C4H4I2 (P-1): calculated and measured properties

Volume
- calculated, rVV10: 16.16 Å³/atom
- calculated, r2SCAN+rVV10: 16.22 Å³/atom
- calculated, r2SCAN+D3(BJ): 16.51 Å³/atom
- calculated, HSE06+D3: 17.55 Å³/atom
- calculated, r2SCAN+D4: 16.74 Å³/atom
- measured: 16.56 Å³/atom (90 K, diffraction)